{"formula": "Co6Pd", "sg": "C2/m", "xc": "DFT-PBEsol", "average volume per atom [Å^3/atom]": 11.1}
{"formula": "Ta4Nb4SiCN4", "sg": "C222", "case": "-3% (001) biaxial strain", "xc": "DFT-PBEsol", "D(E) averaged from about 0.4 eV below to about 0.4 eV above EF [states/eV per atom]": 0.396, "energy relative to the unstrained structure [meV/atom]": 37.91, "average of the two in-plane principal stresses (tension taken as positive) [GPa]": -16.64}
{"formula": "SnO2", "sg": "C2", "case": "(001)-plane biaxial strain: +2%, cell clamped out of plane", "xc": "DFT-PBEsol", "calculated band gap Eg [eV]": 2.21, "measured": "unstrained SnO2 (rutile, P42/mnm): band gap 3.8 eV (powder, UV-vis-NIR diffuse reflectance)"}
{"formula": "MnSi", "sg": "P2_13", "case": "constrained to the RhSi lattice", "xc": "DFT (LDA)", "D(E) averaged from about 0.2 eV below to about 0.2 eV above EF [states/eV per atom]": 1.020, "spin polarization near the Fermi level [%]": -7.34, "largest local spin magnetic moment μ_spin [μ_B]": 1.335, "measured": "unstrained MnSi (cubic B20, P213): ordered moment 0.4 μB (for Mn, 0 K)"}
{"formula": "ZrGeO4", "sg": "Cmmm", "xc": "DFT-PBEsol", "bulk modulus K [GPa]": 218, "measured": "ZrGeO4 (I41/a): bulk modulus 238 GPa"}
{"formula": "Ta4WTiC6", "sg": "C2/m", "xc": "PET-MAD-S 1.6 (machine-learned potential)", "average volume per atom [Å^3/atom]": 10.8}
{"formula": "PtSn4", "sg": "Ccce", "case": "-0.75% biaxial strain in the (001) plane", "xc": "DFT (LDA)", "longest Pt bond length in the first coordination shell [angstrom]": 2.771, "strain along the (001) plane normal [%]": 0.571}
{"formula": "InAl2PAs2", "sg": "Imm2", "case": "+2.4% (010) biaxial strain", "xc": "DFT-PBEsol", "calculated direct gap Eg,dir [eV]": 0.869}
{"formula": "wurtzite MgO", "sg": "P6_3mc", "case": "+3% (11-20) biaxial strain", "xc": "DFT-PBEsol", "energy relative to the unstrained structure [meV/atom]": 10.54, "average of the two in-plane principal stresses (tension taken as positive) [GPa]": 5.081}
{"formula": "BiGaSe2Te", "sg": "R3m", "xc": "r²SCAN+D3(BJ)", "directionally averaged hole effective mass (harmonic mean) [m₀]": 0.424}
{"formula": "rutile HfO2", "xc": "DFT (LDA)", "remark": "doubtful: it includes the strain energy of another functional's geometry", "heat of formation [eV atom⁻¹]": -3.81, "measured": "HfO2 (phase not stated): formation enthalpy -1140 kJ/mol"}
{"formula": "Cd2SSe", "sg": "P-4m2", "xc": "DFT-PBE", "average volume per atom [Å^3/atom]": 27.9}
{"formula": "HfGe2TiO8", "sg": "C2/m", "case": "+2% (010) biaxial strain", "xc": "hybrid DFT (HSE06)", "calculated band gap Eg [eV]": 3.07}
{"formula": "LiGaTe2", "sg": "R-3m", "case": "constrained to the InGaTe2 lattice", "xc": "DFT-PBE", "average distance from each atom to its closest neighbor [angstrom]": 3.002, "⟨dNN⟩ (Li site, 6-fold coordination) [angstrom]": 3.141}
{"formula": "BaCaTi2O6", "sg": "Imm2", "xc": "RPBE", "remark": "doubtful: it includes the strain energy of another functional's geometry", "heat of formation [eV atom⁻¹]": -3.03}
{"formula": "Sc2InAlN4", "sg": "P2/m", "xc": "PET-MAD-S 1.6 (machine-learned potential)", "average volume per atom [Å^3/atom]": 10.9}
{"formula": "Sr2ZrRuO6", "sg": "I4/m", "case": "(001)-plane biaxial strain: -4.5%, cell clamped out of plane", "xc": "r²SCAN+rVV10", "calculated band gap Eg [eV]": 0.00}
{"formula": "RuCuGa4", "sg": "Pmmm", "case": "(001)-plane biaxial strain: +1.5%, cell clamped out of plane", "xc": "MACE-MPA-0 (machine-learned potential)", "energy relative to the unstrained structure [meV/atom]": 4.063, "average of the two in-plane principal stresses (tension taken as positive) [GPa]": 2.628}
{"formula": "CdHgZnS3", "sg": "P3m1", "case": "+4.5% [1-100]/[11-20] shear strain", "xc": "HSE06@PBE", "calculated band gap Eg [eV]": 1.43}
{"formula": "Co3Ni2Si10", "sg": "I4/mmm", "case": "-0.8% (110) biaxial strain", "xc": "MACE-MPA-0 (machine-learned potential)", "energy relative to the unstrained structure [meV/atom]": 0.987, "average of the two in-plane principal stresses (tension taken as positive) [GPa]": -1.520}
{"formula": "Te", "sg": "P3_121", "xc": "PET-MAD-S 1.6+D3(BJ) (machine-learned potential)", "stiffness matrix element C44 [GPa]": 27.72, "Poisson's ratio (Voigt–Reuss–Hill average)": 0.310, "polycrystalline longitudinal sound velocity [km/s]": 2.407, "transverse acoustic velocity vT in polycrystalline form [km/s]": 1.263, "Debye temperature from elastic constants [K]": 128.7, "measured": "C44 32.7 GPa (single crystal), Poisson's ratio 0.33 (hexagonal), longitudinal speed of sound 2610 m/s (hexagonal, 293 K), transverse speed of sound 1.41 km/s (polycrystal, 98% dense, ultrasonic pulse-echo), Debye temperature 153 K (low temperature limit)"}
{"formula": "PbHf2SiO8", "sg": "P2", "xc": "MS2", "average volume per atom [Å^3/atom]": 11.2}
{"formula": "Ca2ZrHfO6", "sg": "R3m", "xc": "MACE-MPA-0 (machine-learned potential)", "average volume per atom [Å^3/atom]": 14.4}
{"formula": "MnCo3PbGa3", "sg": "R3", "case": "(0001)-plane biaxial strain: +2%, cell clamped out of plane", "xc": "DFT-PBEsol", "remark": "doubtful", "D(E) averaged from about 0.2 eV below to about 0.2 eV above EF [states/eV per atom]": 0.435, "spin polarization near the Fermi level [%]": -23.08}
{"formula": "MoReTe4", "case": "2D form", "xc": "DFT-PBEsol", "average distance from each atom to its closest neighbor [angstrom]": 2.685, "height difference Δz between the highest and lowest atoms [angstrom]": 4.039, "lattice parameter a [angstrom]": 3.363, "unit-cell edge length b [angstrom]": 6.178, "⟨dNN⟩ (Te site, 3-fold coordination) [angstrom]": 2.727}
{"formula": "Hg4S2SeTe", "sg": "P3m1", "xc": "PET-OMat-S (machine-learned potential)", "average volume per atom [Å^3/atom]": 30.3}
{"formula": "Ga4P2AsSb", "sg": "Amm2", "case": "uniaxial [100] strain of -3%", "xc": "GFN1-xTB (tight binding)", "average volume per atom [Å^3/atom]": 24.0}
{"formula": "W3MoS8", "case": "2D form, uniaxial ΔL/L0 = +1% along the in-plane direction orthogonal to a shortest lattice vector", "xc": "HSE06@PBE", "ionisation energy [eV]": 5.93}
{"formula": "MgZn5O6", "sg": "P3m1", "case": "uniaxial [1-100] strain of +3%, laterally clamped", "xc": "rigid-ion Morse (force field)", "energy relative to the unstrained structure [meV/atom]": 6.564, "uniaxial tensile stress (negative in compression) [GPa]": 5.909}
{"formula": "Na2PdC2", "sg": "P-3m1", "case": "+2.4% (0001) biaxial strain", "xc": "DFT-PBEsol", "calculated direct gap Eg,dir [eV]": 0.761, "measured": "unstrained Na2PdC2 (P-3m1): smallest direct gap 2.09 eV (powder, diffuse reflectance)"}
{"formula": "LiZnAs", "sg": "F-43m", "case": "constrained to the LiZnP lattice", "xc": "DFT-PBE", "calculated direct gap Eg,dir [eV]": 1.118, "measured": "unstrained LiZnAs (F-43m): band gap 1.51 eV"}
{"formula": "SnGe", "sg": "F-43m", "xc": "GFN1-xTB (tight binding)", "modulus of rigidity (Hill average) [GPa]": 22.62, "modulus of elasticity (Hill average) [GPa]": 60.80, "stiffness matrix element C11 [GPa]": 86.43, "stiffness matrix element C12 [GPa]": 54.32, "stiffness matrix element C44 [GPa]": 28.45}